Simulation summary

Mg32TeSe25S6 (space group #187); r2SCAN; bulk elastic modulus: 67 GPa
calcium beryllium iodide (CaBeI4) (space group #14); HSE06; calculated bandgap energy: 4.62 eV
zirconium tantalum oxide (ZrTa2O7) (space group #52), interstitial hydrogen (H_i); derived from the study of a defect (r²SCAN, against HSE06's band edges), and from the study of self-trapping (r²SCAN, with the carrier's self-interaction removed); hole-to-proton replacement energy: -1.92 eV
rhenium cobalt silicide (ReCoSi) (space group #62); r2SCAN; E_f: -0.26 eV per atom
barium lead sulfide (BaPb2S3) (space group #71), neutral sulfur vacancy (V_S); r²SCAN+rVV10; change in total cell magnetization due to one vacancy: 0.00 μB
mercury gallium oxide (HgGa2O4) (space group #12); HSE06; calculated bandgap energy: 3.37 eV
wurtzite CoO, (10-10) face, on: cation; r2SCAN; E_ads(O) on a metal or metalloid ion: 1.03 eV
niobium vanadium germanide (Nb5VGe5) (space group #23), interstitial oxygen (O_i); r2SCAN; binding energy of a single interstitial O atom: 2.13 eV; excess volume of the cell with one added O atom over the pristine cell: 9.8 Å3; change in total magnetic moment of the cell on adding one O atom: 0.16 μB
Ta3VO (space group Cm), (010) surface; r2SCAN; γ_surf: 2.29 J/m²
IrO2 (space group Pa-3); r2SCAN; mass per unit volume: 12.78 g/cm^3; E_compound − E_competing phases: 82 meV atom⁻¹; cohesive energy per atom: 5.14 eV per atom; total DOS at the Fermi energy: 0.48 per eV per atom; vs experiment: IrO2 (tetragonal, P42/mnm): density = 11.7 g/cm³ (298 K), cohesive energy = 4.6736 eV per atom (0 K)
BaCo2F6 (space group Fm-3m); HSE06; calculated minimum direct band gap: 5.03 eV; mass per unit volume: 4.58 g/cm^3; E_compound − E_competing phases: 35 meV atom⁻¹
Ag2BiCu4O8 (space group P2/m); r2SCAN; bulk elastic modulus: 92 GPa
calcium silver germanide (CaAgGe) (space group #62), (1 0 0) face; r2SCAN (remark: on (100), N next to Ca, H to Ge); r2SCAN dissociative adsorption energy of NH3 (adjacent fragments): -1.28 eV
tantalum oxide (TaO) (space group #221); PBEsol; atomic volume: 12.3 Å^3/atom; vs experiment: TaO (Fm-3m): volume = 10.81 Å³/atom (diffraction)
Ba4MnCu4Al (space group P21/m); r²SCAN+rVV10; mass per unit volume: 4.80 g/cm^3; E_compound − E_competing phases: 59 meV atom⁻¹; cohesive energy per atom: 3.31 eV per atom; total DOS at the Fermi energy: 0.65 per eV per atom
Tl3Ga3SiSe8 (space group #112); r²SCAN+rVV10; bulk elastic modulus: 29 GPa
intermetallic NbRh4Be3 (space group #123); r2SCAN; atomic volume: 12.1 Å^3/atom
Ca4ThGe3 (space group P-31m); r2SCAN; atomic volume: 28.3 Å^3/atom
copper magnesium oxide (Cu4MgO5) (space group #87); r2SCAN; atomic volume: 10.0 Å^3/atom
InPO4 (space group I41/amd); r²SCAN+rVV10; net spin moment: 0.00 μB/atom
MgSi2O5 (space group #60); PBE0; net spin moment: 0.00 μB/atom
zinc indium phosphide (ZnIn3P4) (space group #215); r²SCAN+rVV10; mass per unit volume: 4.64 g/cm^3; E_compound − E_competing phases: 90 meV atom⁻¹; cohesive energy per atom: 3.22 eV per atom; total DOS at the Fermi energy: 0.33 per eV per atom
sodium copper selenide (NaCuSe) (space group #194); r2SCAN; net spin moment: 0.00 μB/atom
TcSi15N32 (space group R-3); r2SCAN; atomic volume: 7.5 Å^3/atom